{"compound": "monoclinic W2InCuO8", "space_group": "P2", "system": "+1% [001] uniaxial strain", "method": "PBEsol", "volume [Å³ per atom]": 11.5, "experiment": "unstrained W2InCuO8 (C2/c): volume 11.68 Å³/atom (diffraction)"}
{"compound": "tetragonal ordered Cd0.5Zn0.5S", "space_group": "P-4m2", "method": "rev-vdW-DF2", "volume [Å³ per atom]": 22.8}
{"compound": "Tl4Ga4SSe7", "space_group": "Pm", "method": "PET-MAD-S 1.6+D3(BJ) (machine-learned potential)", "volume [Å³ per atom]": 27.0}
{"compound": "Co2AgPd", "space_group": "P-6m2", "system": "+0.8% uniaxial strain along [1-100]", "method": "PBE", "volume [Å³ per atom]": 14.0}
{"compound": "Ni2H", "space_group": "R-3m", "system": "+0.5% uniaxial strain along [0001]", "method": "PBE", "volume [Å³ per atom]": 7.9}
{"compound": "monoclinic CrVTi4C4", "space_group": "C2/m", "system": "-2.4% biaxial strain parallel to (001)", "method": "LDA", "volume [Å³ per atom]": 10.2}
{"compound": "monoclinic Hg3Ag7HfCa", "space_group": "Pm", "method": "MACE-MPA-0 (machine-learned potential)", "volume [Å³ per atom]": 20.3}
{"compound": "trigonal In3TlN4", "space_group": "P3m1", "method": "GFN1-xTB (tight binding)", "volume [Å³ per atom]": 17.4}
{"compound": "monoclinic GeSi2N4", "space_group": "Pm", "system": "+0.5% biaxial strain parallel to (100)", "method": "PET-OMat-S (machine-learned potential)", "volume [Å³ per atom]": 11.3}
{"compound": "zircon-type calcium chromate", "system": "-1.5% biaxial strain parallel to (001)", "method": "revPBE", "volume [Å³ per atom]": 14.4, "experiment": "unstrained CaCrO4 (I41/amd): volume 13.89 Å³/atom (diffraction)"}
{"compound": "B1 indium(III) nitride", "method": "PBE", "volume [Å³ per atom]": 13.2, "experiment": "InN (P63mc): volume 15.39 Å³/atom (diffraction)"}
{"compound": "Ni4GeSi3", "space_group": "Pm", "system": "-1.5% biaxial strain in the (001) plane", "method": "GFN1-xTB (tight binding)", "remark": "doubtful: it relaxed to a cell whose proportions differ from the given one's by over 8%", "volume [Å³ per atom]": 13.7}
{"compound": "orthorhombic ordered In0.5Ga0.5As0.5Sb0.5", "space_group": "Pmm2", "system": "-3% biaxial strain parallel to (001)", "method": "PET-MAD-S 1.6 (machine-learned potential)", "volume [Å³ per atom]": 27.7}
{"compound": "B2 W0.5Mo0.5", "system": "+0.75% biaxial strain parallel to (001)", "method": "PET-MAD-S 1.6 (machine-learned potential)", "volume [Å³ per atom]": 16.0}
{"compound": "hexagonal chromium diboride", "space_group": "P63/mmc", "system": "at p = 8 GPa", "method": "PET-OMat-S (machine-learned potential)", "volume [Å³ per atom]": 7.6, "experiment": "CrB2 (P6/mmm) at ambient pressure: volume 7.82 Å³/atom (diffraction)"}
{"compound": "wurtzite indium(III) antimonide", "method": "LDA", "volume [Å³ per atom]": 33.8, "experiment": "InSb (F-43m): volume 34.12 Å³/atom (diffraction)"}
{"compound": "hexagonal Al5Nb", "space_group": "P6322", "method": "r2SCAN", "volume [Å³ per atom]": 16.0}
{"compound": "trigonal ordered BiTe0.5Se0.5", "space_group": "P3m1", "system": "+1.5% [11-20] uniaxial strain", "method": "PBE+D3(BJ)", "volume [Å³ per atom]": 31.3}
{"compound": "RbKCa2F6", "space_group": "Fm-3m", "method": "PBE", "volume [Å³ per atom]": 18.2}
{"compound": "cubic SnAuZnLi", "space_group": "F-43m", "system": "at p = 3 GPa", "method": "optB86b-vdW", "volume [Å³ per atom]": 17.1}
{"compound": "monoclinic Ni3IrSi4", "space_group": "Pm", "system": "+2% biaxial strain parallel to (100)", "method": "GFN1-xTB (tight binding)", "remark": "doubtful: it relaxed to a cell whose proportions differ from the given one's by over 8%", "volume [Å³ per atom]": 14.5}
{"compound": "tetragonal PbTiO3", "space_group": "P4mm", "system": "-0.8% uniaxial strain along [001]", "method": "PW91", "volume [Å³ per atom]": 13.9, "experiment": "unstrained PbTiO3 (P4mm): volume 12.68 Å³/atom (298 K, diffraction)"}
{"compound": "monoclinic SnSi5Ge6", "space_group": "Cm", "method": "PBEsol", "volume [Å³ per atom]": 22.5}
{"compound": "trigonal Al2GaAs3", "space_group": "P3m1", "method": "revPBE+D3(BJ)", "volume [Å³ per atom]": 22.5}